Relaxed structures from a DFT study of Ca on Al's site in AlF3 (R-3c)

They can include metastable forms and reference structures, such as a clean host or a free molecule. Learned potentials proposed many of the starting structures, and made any amorphous part.

A periodic cell (Al15CaF48, charge -1), relaxed in r2SCAN:
64
Lattice="-4.884 -8.4593 0 -9.768 0 0 -4.884 -2.8198 -8.323" pbc="T T T"
F -14.256 -9.886 -7.263
F -11.167 -8.153 -7.32
F -16.084 -8.092 -7.262
F -13.62 -7.405 -7.265
F -6.894 -5.598 -7.324
F -11.239 -3.177 -7.315
F -8.748 -7.255 -7.226
F -11.679 -5.718 -7.228
F -8.876 -3.952 -7.234
F -9.037 -9.673 -7.123
F -13.626 -4.259 -7.123
F -6.642 -2.993 -7.127
Al -14.653 -8.462 -6.246
Al -9.738 -8.408 -6.207
Al -12.18 -4.284 -6.206
Al -7.386 -4.233 -6.211
F -10.784 -9.552 -5.238
F -15.689 -9.498 -5.213
F -13.235 -8.841 -5.217
F -15.032 -7.045 -5.215
F -10.258 -7.022 -5.199
F -8.329 -5.375 -5.201
F -5.868 -4.569 -5.247
F -10.72 -4.527 -5.198
F -12.649 -2.8 -5.246
F -8.357 -8.682 -5.04
F -13.104 -5.339 -5.034
F -7.835 -2.901 -5.042
Al -9.77 -5.642 -4.162
Al -4.886 -5.642 -4.162
Al -7.327 -1.412 -4.162
Al -2.443 -1.412 -4.161
F -11.703 -8.382 -3.283
F -6.435 -5.945 -3.289
F -11.181 -2.601 -3.281
F -6.889 -8.484 -3.076
F -8.819 -6.756 -3.126
F -13.671 -6.715 -3.076
F -11.21 -5.909 -3.122
F -9.281 -4.262 -3.126
F -4.507 -4.239 -3.108
F -6.303 -2.443 -3.107
F -3.85 -1.786 -3.111
F -8.754 -1.732 -3.086
Al -12.153 -7.051 -2.113
Al -7.359 -7 -2.117
Al -9.799 -2.876 -2.116
Al -4.886 -2.822 -2.077
F -12.895 -8.291 -1.197
F -5.914 -7.024 -1.2
F -10.498 -1.612 -1.197
F -10.662 -7.331 -1.09
F -7.861 -5.566 -1.096
F -10.79 -4.031 -1.098
F -5.918 -3.879 -1.059
F -3.454 -3.191 -1.062
F -5.283 -1.398 -1.061
F -8.3 -8.107 -1.01
F -12.645 -5.686 -1.001
F -8.371 -3.132 -1.004
Al -7.327 -4.232 0
Al -2.443 -4.232 -0.001
Al -4.886 -0.002 -0.001
Ca 0 -0.001 -0.001

A periodic cell (Al15CaF48, charge +1), relaxed in r2SCAN with forces of up to 0.47 eV/Å left:
64
Lattice="-4.884 -8.4593 0 -9.768 0 0 -4.884 -2.8198 -8.323" pbc="T T T"
Al -7.313 -6.934 -8.3
Ca -5.248 -3.065 -8.137
F -17.965 -10.069 -7.663
F -11.094 -8.31 -7.401
F -11.21 -3.271 -7.375
F -14.283 -9.88 -7.28
F -13.558 -7.457 -7.264
F -6.901 -5.465 -7.318
F -16.101 -8.012 -7.248
F -8.792 -7.342 -7.247
F -11.609 -5.848 -7.194
F -13.536 -4.282 -7.234
F -8.877 -3.957 -7.222
F -6.817 -2.744 -6.895
Al -14.652 -8.453 -6.251
Al -12.118 -4.384 -6.24
Al -9.902 -8.24 -6.141
Al -7.463 -4.161 -6.107
F -8.46 -9.086 -5.576
F -15.721 -9.52 -5.273
F -5.868 -4.507 -5.267
F -12.622 -2.916 -5.3
F -13.269 -8.834 -5.151
F -15.021 -7.034 -5.213
F -8.295 -5.42 -5.187
F -10.652 -4.517 -5.221
F -10.855 -9.409 -5.143
F -10.281 -6.959 -5.091
F -13.101 -5.387 -5.075
F -7.963 -2.918 -4.881
Al -4.884 -5.622 -4.179
Al -12.189 -1.544 -4.227
Al -9.704 -5.549 -4.117
Al -7.412 -1.402 -4.072
F -7.051 -8.482 -3.295
F -6.402 -5.957 -3.278
F -11.156 -2.664 -3.317
F -3.873 -1.805 -3.233
F -8.834 -6.738 -3.105
F -11.183 -5.768 -3.145
F -9.205 -4.226 -3.072
F -4.491 -4.227 -3.127
F -6.32 -2.416 -3.102
F -11.889 -8.391 -2.974
F -13.649 -6.677 -3.01
F -8.787 -1.644 -2.952
Al -7.329 -7.049 -2.162
Al -12.099 -6.82 -2.145
Al -9.804 -2.87 -2.092
Al -4.878 -2.806 -2.104
F -5.852 -7.259 -1.268
F -10.597 -1.582 -1.264
F -10.729 -7.296 -1.072
F -7.771 -5.62 -1.112
F -5.893 -3.873 -1.065
F -3.447 -3.112 -1.052
F -5.267 -1.354 -1.124
F -8.277 -8.121 -1.02
F -12.64 -5.554 -1.028
F -10.761 -3.991 -1.05
F -8.37 -3.124 -0.977
F -12.99 -7.971 -0.658
Al -7.32 -4.261 -0.054
Al -4.856 -0.007 -0.012

A periodic cell (Al15CaF48, atomic moments summing to 0.9 μB), relaxed in r2SCAN with forces of up to 0.29 eV/Å left:
64
Lattice="-4.884 -8.4593 0 -9.768 0 0 -4.884 -2.8198 -8.323" pbc="T T T"
F -14.262 -9.888 -7.26
F -11.151 -8.157 -7.333
F -16.079 -8.081 -7.262
F -13.611 -7.408 -7.264
F -6.895 -5.582 -7.331
F -11.251 -3.178 -7.33
F -8.744 -7.261 -7.224
F -11.682 -5.711 -7.228
F -8.875 -3.947 -7.229
F -9.014 -9.66 -7.102
F -13.638 -4.272 -7.083
F -6.662 -2.989 -7.116
Al -14.649 -8.459 -6.243
Al -9.751 -8.379 -6.193
Al -12.145 -4.284 -6.199
Al -7.406 -4.249 -6.194
F -15.69 -9.493 -5.209
F -10.781 -9.548 -5.246
F -13.232 -8.838 -5.209
F -15.03 -7.037 -5.21
F -10.277 -7.008 -5.195
F -8.322 -5.4 -5.197
F -5.871 -4.563 -5.25
F -10.698 -4.511 -5.196
F -12.64 -2.804 -5.25
F -8.357 -8.682 -5.052
F -13.1 -5.342 -5.048
F -7.836 -2.899 -5.049
Al -14.65 -5.639 -4.163
Al -9.766 -5.64 -4.163
Al -12.208 -1.41 -4.163
Al -7.324 -1.41 -4.163
F -11.695 -8.38 -3.276
F -6.431 -5.937 -3.277
F -11.175 -2.597 -3.273
F -6.891 -8.475 -3.075
F -8.835 -6.769 -3.13
F -13.661 -6.716 -3.076
F -11.209 -5.88 -3.128
F -9.254 -4.271 -3.131
F -4.501 -4.242 -3.115
F -6.299 -2.441 -3.115
F -3.842 -1.786 -3.116
F -8.751 -1.731 -3.079
Al -12.125 -7.03 -2.131
Al -7.387 -6.994 -2.127
Al -9.78 -2.901 -2.133
Al -4.883 -2.82 -2.082
F -12.869 -8.291 -1.209
F -5.894 -7.006 -1.243
F -10.519 -1.621 -1.222
F -10.656 -7.332 -1.097
F -7.85 -5.568 -1.098
F -10.788 -4.019 -1.102
F -5.921 -3.871 -1.062
F -3.453 -3.199 -1.063
F -5.269 -1.391 -1.065
F -8.28 -8.101 -0.995
F -12.637 -5.697 -0.995
F -8.38 -3.122 -0.993
Ca -14.649 -8.459 -0.003
Al -12.208 -4.23 -0.001
Al -7.324 -4.23 -0.001
Al -4.881 0 -0.001

A periodic cell (Al37CaF114, charge -1), relaxed in r2SCAN:
152
Lattice="0 0 -12.4844 7.326 9.8692 4.1615 12.21 -1.4099 -4.1615" pbc="T T T"
F 12.916 0.191 -15.427
Al 12.244 1.469 -14.513
F 6.337 0.322 -13.503
F 11.188 0.358 -13.515
F 8.753 1.05 -13.523
F 11.746 2.858 -13.501
F 13.639 1.195 -13.362
Al 4.866 0.01 -12.485
Al 9.761 -0.005 -12.475
Al 12.213 4.251 -12.472
F 3.436 -0.364 -11.451
F 10.785 -1.051 -11.434
F 8.332 -0.302 -11.396
F 5.287 1.408 -11.426
F 10.184 1.422 -11.444
F 8.332 3.144 -11.449
F 3.437 3.17 -11.433
F 13.228 3.177 -11.44
F 5.889 3.883 -11.449
F 10.77 3.921 -11.441
F 15.669 3.895 -11.442
F 12.639 5.658 -11.443
F 15.546 7.323 -11.392
F 17.797 8.27 -11.267
Al 4.865 2.831 -10.401
Al 9.77 2.831 -10.405
Al 14.663 2.823 -10.403
Al 17.026 7.049 -10.352
Al 12.211 7.071 -10.407
F 2.041 0.001 -9.353
F 6.873 0.009 -9.367
F 11.808 0.004 -9.374
F 3.858 1.763 -9.362
F 8.745 1.766 -9.367
F 13.649 1.761 -9.363
F 6.302 2.495 -9.364
F 11.231 2.503 -9.411
F 9.345 4.239 -9.366
F 14.216 4.226 -9.36
F 6.315 5.844 -9.416
F 11.19 5.994 -9.382
F 8.729 6.711 -9.356
F 13.634 6.711 -9.358
F 11.79 8.476 -9.374
F 4.436 4.219 -9.343
F 16.072 5.925 -9.339
F 16.567 8.395 -9.201
Al 2.441 1.418 -8.313
Al 7.308 1.423 -8.336
Al 12.202 1.413 -8.332
Al 4.902 5.649 -8.324
Al 14.633 5.631 -8.311
Al 9.769 5.659 -8.323
F 10.668 1.13 -7.445
F 3.465 0.338 -7.282
F 8.282 0.322 -7.307
F 13.229 0.358 -7.292
F 1.023 1.055 -7.272
F 5.883 1.081 -7.288
F 7.744 2.826 -7.287
F 12.612 2.813 -7.282
F 10.774 4.541 -7.304
F 15.639 4.546 -7.279
F 5.902 4.584 -7.265
F 8.352 5.306 -7.273
F 13.201 5.295 -7.282
F 15.054 7.046 -7.279
F 5.293 7.075 -7.29
F 13.211 8.802 -7.28
F 2.899 2.804 -7.235
F 10.305 6.981 -7.231
F 8.359 8.459 -7.104
Al 9.733 0.059 -6.295
Al 0 0 -6.242
Al 4.892 -0.007 -6.243
Al 7.344 4.239 -6.24
Al 12.191 4.22 -6.245
Al 9.802 8.4 -6.189
Al 14.644 8.466 -6.242
F 11.176 0.001 -5.38
F 9.23 1.478 -5.254
F 6.324 -0.343 -5.204
F 4.482 1.413 -5.205
F 14.243 1.384 -5.194
F 6.335 3.163 -5.202
F 11.184 3.153 -5.211
F 3.897 3.913 -5.205
F 8.761 3.918 -5.18
F 13.633 3.875 -5.219
F 6.923 5.646 -5.202
F 11.792 5.633 -5.197
F 16.636 5.655 -5.249
F 13.653 7.379 -5.197
F 18.513 7.404 -5.212
F 6.306 8.101 -5.192
F 11.253 8.137 -5.177
F 16.071 8.121 -5.202
F 8.868 7.329 -5.039
Al 4.903 2.829 -4.173
Al 9.767 2.8 -4.161
Al 14.634 2.81 -4.161
Al 7.334 7.046 -4.152
Al 17.095 7.041 -4.171
Al 12.227 7.037 -4.149
F 2.969 0.065 -3.284
F 7.746 -0.017 -3.111
F 5.901 1.749 -3.126
F 10.807 1.748 -3.128
F 3.463 2.535 -3.145
F 8.346 2.465 -3.102
F 13.221 2.615 -3.069
F 5.32 4.234 -3.125
F 10.191 4.221 -3.118
F 15.1 4.24 -3.142
F 8.305 5.956 -3.073
F 13.234 5.965 -3.12
F 5.886 6.698 -3.122
F 10.79 6.694 -3.117
F 15.678 6.697 -3.122
F 7.728 8.456 -3.111
F 12.663 8.451 -3.117
F 17.495 8.459 -3.131
Al 2.51 1.41 -2.133
Al 7.325 1.389 -2.078
Al 4.873 5.636 -2.081
Al 9.765 5.628 -2.079
Al 14.671 5.628 -2.083
F 1.739 0.189 -1.217
F 3.99 1.136 -1.092
F 16.099 5.29 -1.051
F 14.249 7.051 -1.058
F 11.204 8.761 -1.088
F 8.751 9.511 -1.051
F 6.897 2.801 -1.041
F 8.766 4.538 -1.043
F 3.867 4.564 -1.042
F 13.647 4.576 -1.035
F 6.308 5.282 -1.044
F 11.204 5.315 -1.035
F 9.351 7.038 -1.041
F 16.099 8.823 -1.034
Ca 0 0.001 0
Al 7.323 4.208 -0.012
Al 14.669 8.449 0
Al 9.774 8.464 -0.01
F 5.897 7.265 0.878
F 7.789 5.602 1.016
F 10.782 7.409 1.039
F 8.347 8.101 1.03
F 13.198 8.137 1.019
Al 7.292 6.99 2.029
F 6.62 8.268 2.944

A periodic cell (Al15CaF48, charge -1), relaxed in HSE06:
64
Lattice="-4.884 -8.4593 0 -9.768 0 0 -4.884 -2.8198 -8.323" pbc="T T T"
F -14.267 -9.887 -7.262
F -16.08 -8.085 -7.263
F -11.161 -8.146 -7.325
F -13.614 -7.417 -7.265
F -6.905 -5.596 -7.327
F -11.242 -3.187 -7.327
F -8.745 -7.267 -7.231
F -11.691 -5.718 -7.229
F -8.873 -3.942 -7.232
F -9.063 -9.681 -7.127
F -13.622 -4.233 -7.127
F -6.624 -3.01 -7.128
Al -14.653 -8.462 -6.247
Al -9.739 -8.412 -6.21
Al -12.184 -4.282 -6.211
Al -7.384 -4.231 -6.211
F -5.87 -4.58 -5.251
F -12.637 -2.795 -5.251
F -15.694 -9.485 -5.212
F -10.797 -9.549 -5.249
F -13.243 -8.854 -5.217
F -15.015 -7.046 -5.215
F -10.249 -7.023 -5.2
F -8.332 -5.365 -5.2
F -10.727 -4.535 -5.2
F -8.364 -8.693 -5.042
F -13.114 -5.329 -5.041
F -7.824 -2.9 -5.043
Al -9.769 -5.642 -4.162
Al -4.885 -5.642 -4.162
Al -7.327 -1.412 -4.162
Al -2.443 -1.412 -4.162
F -11.714 -8.384 -3.281
F -6.424 -5.955 -3.283
F -11.174 -2.589 -3.281
F -6.9 -8.489 -3.072
F -13.669 -6.704 -3.073
F -8.812 -6.748 -3.125
F -11.207 -5.918 -3.124
F -9.289 -4.26 -3.124
F -4.524 -4.238 -3.108
F -6.296 -2.43 -3.107
F -3.844 -1.798 -3.111
F -8.741 -1.734 -3.075
Al -12.154 -7.052 -2.113
Al -7.355 -7.002 -2.113
Al -9.798 -2.872 -2.113
Al -4.886 -2.821 -2.077
F -12.914 -8.274 -1.196
F -5.917 -7.05 -1.197
F -10.473 -1.603 -1.195
F -10.665 -7.341 -1.092
F -7.848 -5.566 -1.094
F -10.794 -4.017 -1.093
F -5.924 -3.867 -1.059
F -3.459 -3.199 -1.061
F -5.272 -1.397 -1.061
F -8.297 -8.097 -0.997
F -12.634 -5.688 -0.997
F -8.376 -3.138 -0.999
Al -7.327 -4.232 0
Al -2.443 -4.232 -0.001
Al -4.885 -0.002 0
Ca -0.001 -0.002 0

A periodic cell (Al15CaF48, net moment 1 μB), relaxed in HSE06 with forces of up to 0.21 eV/Å left:
64
Lattice="-4.884 -8.4593 0 -9.768 0 0 -4.884 -2.8198 -8.323" pbc="T T T"
Al -7.333 -7.032 -8.322
F -11.196 -8.224 -7.42
F -14.286 -9.885 -7.272
F -13.623 -7.43 -7.285
F -6.934 -5.59 -7.32
F -11.237 -3.223 -7.333
F -16.123 -8.076 -7.228
F -8.822 -7.273 -7.245
F -11.675 -5.78 -7.216
F -8.856 -3.925 -7.236
F -13.599 -4.239 -7.131
F -6.598 -2.981 -7.081
F -8.885 -9.656 -6.887
Al -14.663 -8.467 -6.253
Al -9.922 -8.274 -6.244
Al -12.16 -4.331 -6.217
Al -7.392 -4.219 -6.192
F -10.815 -9.485 -5.277
F -5.874 -4.591 -5.252
F -15.699 -9.527 -5.21
F -13.254 -8.854 -5.219
F -8.371 -8.804 -5.242
F -15.019 -7.063 -5.21
F -10.293 -6.986 -5.167
F -8.345 -5.366 -5.193
F -10.713 -4.526 -5.187
F -12.621 -2.837 -5.244
F -13.107 -5.355 -5.05
F -7.836 -2.891 -5.025
Al -14.652 -5.651 -4.165
Al -12.241 -9.86 -4.145
Al -9.765 -5.598 -4.121
Al -12.13 -1.545 -4.119
F -11.735 -8.377 -3.265
F -6.425 -5.975 -3.284
F -11.152 -2.69 -3.251
F -6.979 -8.499 -3.186
F -8.822 -6.777 -3.157
F -3.834 -1.805 -3.16
F -13.667 -6.692 -3.059
F -11.204 -5.889 -3.093
F -9.242 -4.26 -3.082
F -4.525 -4.235 -3.124
F -6.285 -2.409 -3.135
F -8.761 -1.723 -3.054
Al -12.159 -7.038 -2.099
Al -7.367 -7.008 -2.13
Al -9.782 -2.88 -2.08
Al -4.891 -2.824 -2.093
F -5.928 -7.108 -1.209
F -10.514 -1.589 -1.219
F -12.932 -8.223 -1.14
F -10.667 -7.341 -1.095
F -7.864 -5.562 -1.133
F -10.775 -4.016 -1.055
F -5.944 -3.864 -1.079
F -3.46 -3.198 -1.075
F -5.259 -1.398 -1.082
F -8.292 -8.104 -1.018
F -12.652 -5.683 -0.957
F -8.378 -3.089 -0.976
Al -7.364 -4.227 -0.047
Ca -9.782 -0.044 -0.003
Al -4.884 -0.007 -0.011

A periodic cell (Al15CaF48, charge +1), relaxed in HSE06 with forces of up to 0.17 eV/Å left:
64
Lattice="-4.884 -8.4593 0 -9.768 0 0 -4.884 -2.8198 -8.323" pbc="T T T"
Al -7.316 -6.944 -8.304
Ca -5.275 -3.107 -8.154
F -17.928 -10.115 -7.715
F -11.074 -8.29 -7.393
F -11.199 -3.278 -7.37
F -14.301 -9.877 -7.285
F -16.087 -7.994 -7.254
F -13.553 -7.474 -7.264
F -6.907 -5.459 -7.332
F -8.778 -7.356 -7.244
F -11.639 -5.836 -7.19
F -13.539 -4.25 -7.219
F -8.861 -3.936 -7.213
F -6.795 -2.757 -6.862
Al -14.657 -8.451 -6.249
Al -12.125 -4.371 -6.232
Al -9.888 -8.245 -6.123
Al -7.46 -4.163 -6.095
F -8.471 -9.044 -5.497
F -15.736 -9.503 -5.278
F -5.873 -4.525 -5.26
F -12.623 -2.904 -5.299
F -10.87 -9.402 -5.151
F -13.286 -8.851 -5.15
F -15.006 -7.032 -5.21
F -8.286 -5.425 -5.188
F -10.647 -4.518 -5.23
F -10.283 -6.954 -5.097
F -13.104 -5.37 -5.068
F -7.951 -2.918 -4.877
Al -4.883 -5.621 -4.176
Al -12.208 -1.52 -4.234
Al -9.695 -5.55 -4.131
Al -7.409 -1.395 -4.075
F -7.048 -8.481 -3.274
F -6.39 -5.968 -3.27
F -11.155 -2.65 -3.34
F -11.174 -5.746 -3.159
F -3.864 -1.812 -3.212
F -8.832 -6.728 -3.102
F -9.197 -4.23 -3.09
F -4.511 -4.227 -3.123
F -6.315 -2.396 -3.099
F -11.889 -8.374 -3.008
F -13.641 -6.668 -3.012
F -8.781 -1.654 -2.952
Al -7.326 -7.047 -2.16
Al -12.077 -6.814 -2.185
Al -9.812 -2.885 -2.12
Al -4.882 -2.804 -2.102
F -5.86 -7.279 -1.264
F -10.613 -1.614 -1.298
F -10.745 -7.316 -1.088
F -7.751 -5.617 -1.108
F -10.781 -3.996 -1.077
F -5.912 -3.849 -1.063
F -3.458 -3.139 -1.052
F -5.246 -1.356 -1.113
F -8.278 -8.108 -1.01
F -12.625 -5.582 -1.033
F -8.399 -3.138 -0.97
F -13.004 -7.987 -0.596
Al -7.323 -4.257 -0.048
Al -4.855 -0.007 -0.009

A periodic cell (Al15CaF48, net moment 1 μB), relaxed in HSE06:
64
Lattice="-4.884 -8.4593 0 -9.768 0 0 -4.884 -2.8198 -8.323" pbc="T T T"
F -14.276 -9.889 -7.261
F -11.144 -8.156 -7.347
F -16.074 -8.073 -7.26
F -13.6 -7.421 -7.262
F -6.905 -5.581 -7.334
F -11.257 -3.19 -7.342
F -8.744 -7.275 -7.229
F -11.695 -5.712 -7.225
F -8.873 -3.934 -7.226
F -9.045 -9.691 -7.1
F -13.641 -4.249 -7.081
F -6.626 -3.009 -7.131
Al -14.65 -8.461 -6.244
Al -9.756 -8.383 -6.2
Al -12.139 -4.28 -6.199
Al -7.401 -4.241 -6.202
F -10.795 -9.542 -5.261
F -5.869 -4.575 -5.256
F -12.625 -2.803 -5.251
F -15.698 -9.481 -5.207
F -13.244 -8.855 -5.211
F -15.011 -7.038 -5.209
F -10.268 -7.009 -5.201
F -8.324 -5.385 -5.196
F -10.7 -4.514 -5.194
F -8.364 -8.698 -5.062
F -13.109 -5.33 -5.055
F -7.822 -2.902 -5.046
Al -14.65 -5.64 -4.163
Al -9.766 -5.64 -4.163
Al -12.208 -1.41 -4.163
Al -7.324 -1.41 -4.163
F -11.71 -8.377 -3.28
F -6.423 -5.949 -3.27
F -11.168 -2.581 -3.264
F -6.907 -8.476 -3.075
F -8.831 -6.765 -3.131
F -13.663 -6.705 -3.07
F -11.207 -5.894 -3.129
F -9.263 -4.27 -3.125
F -4.52 -4.242 -3.116
F -6.288 -2.424 -3.115
F -3.834 -1.798 -3.119
F -8.736 -1.737 -3.065
Al -12.13 -7.039 -2.123
Al -7.393 -6.998 -2.126
Al -9.776 -2.896 -2.125
Al -4.881 -2.819 -2.081
F -12.905 -8.271 -1.194
F -5.891 -7.03 -1.244
F -10.487 -1.589 -1.226
F -10.658 -7.345 -1.1
F -7.837 -5.567 -1.101
F -10.788 -4.004 -1.097
F -5.931 -3.858 -1.063
F -3.457 -3.206 -1.065
F -5.256 -1.39 -1.065
F -8.274 -8.089 -0.983
F -12.627 -5.698 -0.992
F -8.388 -3.123 -0.978
Al -12.208 -4.23 -0.001
Al -7.324 -4.23 -0.001
Ca -9.765 0 -0.002
Al -4.882 0 -0.001

A periodic cell (Al15CaF48, net moment 1 μB), relaxed in DD-RSH-CAM with forces of up to 0.13 eV/Å left:
64
Lattice="-4.884 -8.4593 0 -9.768 0 0 -4.884 -2.8198 -8.323" pbc="T T T"
F -11.06 -7.978 -7.353
F -7.085 -5.554 -7.366
F -11.272 -3.338 -7.4
F -15.972 -7.893 -7.261
F -13.508 -7.607 -7.296
F -14.317 -4.912 -7.275
F -14.505 -9.9 -7.242
F -8.647 -7.396 -7.19
F -11.957 -5.64 -7.159
F -8.868 -3.8 -7.149
F -6.542 -3.106 -7.102
F -9.171 -9.737 -7.039
Al -14.647 -8.451 -6.244
Al -9.737 -8.395 -6.183
Al -7.401 -4.232 -6.192
Al -11.969 -4.256 -6.085
F -12.503 -2.755 -5.376
F -10.889 -9.417 -5.277
F -5.87 -4.686 -5.313
F -15.795 -9.28 -5.195
F -13.336 -9.022 -5.225
F -14.759 -6.999 -5.248
F -10.143 -6.983 -5.197
F -8.311 -5.319 -5.15
F -13.161 -5.059 -5.079
F -10.616 -4.563 -5.139
F -8.454 -8.78 -4.976
F -7.67 -2.929 -5
Al -12.205 -9.861 -4.163
Al -4.883 -5.631 -4.156
Al -7.316 -9.842 -4.148
Al -9.688 -5.671 -4.101
F -6.38 -6.115 -3.367
F -11.073 -2.521 -3.381
F -11.846 -8.339 -3.326
F -8.758 -6.735 -3.085
F -13.572 -6.538 -3.084
F -11.131 -5.968 -3.131
F -9.31 -4.288 -3.067
F -4.738 -4.248 -3.091
F -6.191 -2.246 -3.103
F -3.728 -1.995 -3.142
F -8.644 -1.846 -3.054
F -7.014 -8.528 -2.994
Al -12.122 -7.037 -2.13
Al -7.323 -6.998 -2.11
Al -9.797 -2.868 -2.147
Al -4.878 -2.808 -2.08
F -10.386 -1.539 -1.299
F -12.936 -8.2 -1.213
F -10.666 -7.46 -1.153
F -5.888 -7.056 -1.235
F -7.696 -5.496 -1.178
F -10.882 -3.881 -1.137
F -3.557 -3.368 -1.064
F -5.032 -1.366 -1.069
F -12.479 -5.724 -0.957
F -6.027 -3.63 -1.015
F -8.267 -7.934 -0.891
F -8.489 -3.172 -0.903
Al -9.735 -8.439 -0.016
Ca -4.896 -8.421 -0.049
Al -7.331 -4.225 -0.013
Al -2.444 -4.23 -0.004

A periodic cell (Al15CaF48, charge -1), relaxed in DD-RSH-CAM:
64
Lattice="-4.884 -8.4593 0 -9.768 0 0 -4.884 -2.8198 -8.323" pbc="T T T"
F -11.204 -3.286 -7.352
F -14.404 -9.883 -7.267
F -11.095 -8.062 -7.349
F -16.01 -7.969 -7.267
F -13.55 -7.535 -7.27
F -7.012 -5.58 -7.348
F -8.676 -7.346 -7.199
F -11.793 -5.739 -7.196
F -8.842 -3.843 -7.197
F -9.143 -9.694 -7.09
F -13.592 -4.158 -7.089
F -6.574 -3.075 -7.091
Al -14.653 -8.462 -6.245
Al -9.745 -8.409 -6.198
Al -12.178 -4.28 -6.198
Al -7.386 -4.237 -6.198
F -10.868 -9.454 -5.258
F -5.92 -4.69 -5.259
F -12.517 -2.782 -5.26
F -15.764 -9.364 -5.214
F -13.312 -8.973 -5.217
F -14.878 -7.045 -5.217
F -10.17 -7.02 -5.195
F -8.375 -5.3 -5.194
F -10.762 -4.605 -5.195
F -8.43 -8.777 -5.017
F -13.154 -5.23 -5.015
F -7.723 -2.915 -5.015
Al -9.769 -5.642 -4.162
Al -4.885 -5.642 -4.162
Al -7.327 -1.412 -4.162
Al -2.443 -1.412 -4.162
F -11.815 -8.368 -3.308
F -6.384 -6.053 -3.309
F -11.108 -2.507 -3.307
F -7.021 -8.501 -3.063
F -8.776 -6.679 -3.129
F -13.619 -6.594 -3.065
F -11.164 -5.984 -3.129
F -9.369 -4.264 -3.128
F -4.661 -4.238 -3.107
F -6.226 -2.311 -3.106
F -3.775 -1.919 -3.11
F -8.67 -1.83 -3.065
Al -12.152 -7.047 -2.126
Al -7.36 -7.003 -2.125
Al -9.794 -2.875 -2.126
Al -4.886 -2.822 -2.079
F -12.964 -8.21 -1.233
F -5.946 -7.126 -1.234
F -10.395 -1.59 -1.233
F -10.696 -7.441 -1.127
F -7.746 -5.545 -1.128
F -10.862 -3.938 -1.125
F -5.989 -3.748 -1.053
F -3.528 -3.314 -1.057
F -5.134 -1.4 -1.057
F -8.334 -7.997 -0.972
F -12.526 -5.704 -0.975
F -8.444 -3.222 -0.975
Al -7.327 -4.232 0
Al -2.443 -4.232 0
Al -4.885 -0.002 0
Ca -0.001 -0.002 -0.001

A periodic cell (Al15CaF48, net moment 1 μB), relaxed in DD-RSH-CAM with forces of up to 0.18 eV/Å left:
64
Lattice="-4.884 -8.4593 0 -9.768 0 0 -4.884 -2.8198 -8.323" pbc="T T T"
F -11.115 -8.156 -7.443
F -11.194 -3.33 -7.361
F -14.434 -9.882 -7.277
F -13.559 -7.551 -7.293
F -7.052 -5.58 -7.341
F -16.068 -7.963 -7.226
F -8.773 -7.383 -7.242
F -11.777 -5.807 -7.174
F -8.81 -3.815 -7.206
F -13.558 -4.156 -7.11
F -6.537 -3.051 -7.038
F -8.933 -9.719 -6.805
Al -14.669 -8.466 -6.253
Al -9.911 -8.266 -6.222
Al -12.154 -4.326 -6.205
Al -7.391 -4.226 -6.18
F -10.893 -9.393 -5.299
F -5.921 -4.701 -5.266
F -12.499 -2.821 -5.258
F -15.772 -9.401 -5.208
F -13.327 -8.977 -5.224
F -8.459 -8.879 -5.224
F -14.883 -7.061 -5.217
F -10.214 -6.973 -5.168
F -8.386 -5.3 -5.188
F -10.746 -4.589 -5.179
F -13.149 -5.249 -5.028
F -7.728 -2.91 -4.995
Al -14.654 -5.652 -4.166
Al -12.243 -9.861 -4.147
Al -9.763 -5.592 -4.117
Al -12.138 -1.521 -4.128
F -11.84 -8.354 -3.303
F -6.388 -6.082 -3.314
F -11.084 -2.591 -3.282
F -7.085 -8.517 -3.154
F -3.772 -1.925 -3.161
F -8.792 -6.702 -3.15
F -13.62 -6.585 -3.051
F -11.162 -5.947 -3.099
F -9.315 -4.259 -3.079
F -4.672 -4.238 -3.12
F -6.218 -2.283 -3.131
F -8.688 -1.811 -3.039
Al -12.154 -7.031 -2.118
Al -7.374 -7.011 -2.143
Al -9.78 -2.88 -2.09
Al -4.891 -2.822 -2.096
F -12.979 -8.155 -1.18
F -5.969 -7.17 -1.233
F -7.758 -5.54 -1.166
F -10.44 -1.584 -1.245
F -10.705 -7.445 -1.13
F -10.837 -3.936 -1.083
F -6.006 -3.743 -1.067
F -3.523 -3.317 -1.08
F -5.114 -1.401 -1.077
F -8.331 -7.999 -0.988
F -12.541 -5.699 -0.943
F -8.448 -3.171 -0.943
Al -7.362 -4.232 -0.045
Al -2.449 -4.216 -0.006
Ca -9.786 -0.05 -0.017
Al -4.884 -0.007 -0.012
